With PET-MAD-S 1.6 (machine-learned potential), we obtain for monoclinic AlLiK4F8 (C2/m, No. 12) a ΔEf of -3.33 eV/atom. With revTPSS, we obtain for rock-salt titanium nitride (Fm-3m, No. 225) a density of states N(E) averaged over approximately EF ± 0.2 eV of 0.411 states/eV per atom and an avg. Fermi velocity vF of 7.246 10⁵ m/s. With SevenNet-l3i5 (machine-learned potential), we obtain for rhombohedral HfZnO3 (R3c, No. 161) a Hill shear modulus of 72.47 GPa, a polycrystalline Young's modulus (Hill) of 186.6 GPa, an elastic stiffness c11 of 267.5 GPa, an elastic stiffness c12 of 111.5 GPa, an elastic stiffness c13 of 92.76 GPa and an elastic stiffness c33 of 205.1 GPa. With PET-MAD-S 1.6 (machine-learned potential), we obtain for hexagonal BiTaSc2N4 (P-6m2, No. 187) a softest optical mode frequency at q = 0 (negative if unstable) of -31.83 cm-1. Calculations on monoclinic Ta2ZrN3 (C2/m, No. 12) (pressurized to 10 GPa) with optB88-vdW yield a density of states N(E) averaged over approximately EF ± 0.4 eV of 0.375 states/eV per atom. With PET-OMAD-S (machine-learned potential), we obtain for rhombohedral Sn2Si3CGe4 (R3m, No. 160) (under biaxial strain of +1.5% in the (0001) plane) a strain energy Es of 4.514 meV per atom and an average in-plane stress (tensile positive) of 2.188 GPa. With PET-OMat-S+D3(BJ) (machine-learned potential), we obtain for CdHg4Te5 (I-4m2) (remark: without LO-TO splitting) a highest phonon wavenumber at q = 0 (without LO–TO splitting) of 147 cm-1. In the lab, Hg0.8Cd0.2Te (alloy, F-43m) shows a highest zone-centre phonon of 154.2 cm⁻¹ (film, 30 K, far-infrared reflectivity). With PBEsol, we obtain for Zr4NbN5 (R-3m) a density of states N(E) averaged over approximately EF ± 0.2 eV of 0.360 states/eV per atom. With PBE, we obtain for Pb2ZrTiO6 (P4mm) (+2% uniaxial strain along [100]) a strain energy Es of 1.851 meV per atom and a stress along the uniaxial loading direction (positive for tension) of 2.062 GPa. With rev-vdW-DF2, we obtain for monoclinic Sn2Ge2SSe3 (Pm, No. 6) a lattice constant a of 4.464 angstrom, a lattice constant b of 3.985 angstrom, a c lattice constant of 11.16 angstrom, a density of 5.450 g/cm^3, a mean nearest-neighbour distance of 2.642 angstrom and an angle β between the conventional lattice vectors a and c of 90.14 degrees. With WC, we obtain for monoclinic ordered SiS0.5Se1.5 (C2, No. 5) a directional harmonic mean hole mass ⟨1/mh*⟩⁻¹ of 0.897 m_e. With rigid-ion Morse (force field), we obtain for cubic barium titanate (under +1.12% shear between [001] and [110]) a strain energy Es of 0.655 meV per atom and a shearing stress (τ) of 1.462 GPa. With PBE, we obtain for tetragonal Ti2SrPbO6 (P4mm, No. 99) (+1.5% strain applied along the [110] axis) a lattice constant a of 3.952 angstrom, a density of 6.413 g/cm^3, a mean nearest-neighbour distance of 2.056 angstrom, a minimum distance from Ti to its nearest neighbors of 1.813 angstrom and a maximum distance from Ti to its first-shell neighbors of 1.989 angstrom. With PBEsol, we obtain for rhombohedral Al3Sc3YN7 (R3m, No. 160) a ΔEf of -1.63 eV/atom. With GLLB-SC, we obtain for GaAlN2 (Cm) a CBM effective mass of 0.25 m_e. Calculations on rhombohedral AlB3N4 (R3m, No. 160) (pressurized to 1.5 GPa) with PBE yield a mean atomic volume of 7.1 A^3/atom. With WC, we obtain for a 2D form of SnTiS2Se2 a density of states N(E) averaged over approximately EF ± 0.2 eV of 0.170 states/eV per atom. With r2SCAN, we obtain for TiTa5C6 (P-3m1) a ΔEf of -0.81 eV/atom. With SCAN, we obtain for monoclinic MnRhS4 (P21/c, No. 14) (remark: doubtful: it includes the strain energy of another functional's geometry) a ΔEf of -0.61 eV/atom. Calculations on LiAuSb (F-43m) (-1.5% uniaxial strain along [110]) with LDA yield a mean atomic volume of 20.4 A^3/atom. With PBE, we obtain for a sheet of WReSe4 a workfunction of 4.26 eV. Calculations on Mn2CoNi (Pmmm) with PBE yield a magnetic moment of 0.01 Bohr magnetons per atom. Calculations on a 2D form of VNI (fixed TaNI cell) with PW91 yield a workfunction of 5.69 eV. With PET-OMAD-S+D3(BJ) (machine-learned potential), we obtain for orthorhombic Ga3PAsSb (Imm2, No. 44) a mean atomic volume of 22.8 A^3/atom. Calculations on rhombohedral ordered Zr0.5Ti0.5Ge (R-3m, No. 166) (+1.6% strain applied along the [0001] axis) with LDA yield a mean atomic volume of 17.8 A^3/atom. With r2SCAN+rVV10, we obtain for monoclinic Co4YLaP4 (C2/m, No. 12) (non-spin-polarized) (remark: doubtful: it includes the strain energy of another functional's geometry) an energy relative to the ferromagnetically initialized state of 196.7 meV per Co atom. Calculations on Cd5ZnSSe5 (Pm) (+2.4% uniaxial strain along [010]) with SevenNet-l3i5 (machine-learned potential) yield a mean atomic volume of 28.3 A^3/atom. Calculations on monoclinic MoWGeSi3 (Pm, No. 6) with PET-MAD-S 1.6 (machine-learned potential) (remark: without LO-TO splitting) yield a highest phonon wavenumber at q = 0 (without LO–TO splitting) of 441 cm-1. Calculations on trigonal AlYBN3 (P-3m1, No. 164) with rVV10 yield a ΔEf of -0.07 eV/atom. Calculations on rhombohedral sodium niobate (R3m, No. 160) (under biaxial strain of +0.75% in the (0001) plane) with PW91 yield a calculated E_gap of 2.18 eV. As measured, unstrained NaNbO3 (Pbcm) has a band gap of 3.4 eV (photoconductivity). Calculations on Co2PtNi (R3m) with EAM (force field) yield an elastic stiffness c44 of 53.74 GPa, a Poisson's ratio (Hill) of 0.358, a polycrystalline longitudinal elastic wave velocity vl of 4.503 km s⁻¹, a S-wave velocity of the polycrystalline material of 2.117 km s⁻¹ and a Debye temperature from elastic constants of 309.9 K. With LDA, we obtain for orthorhombic AlTh (Cmcm, No. 63) a calculated E_gap of 0.00 eV.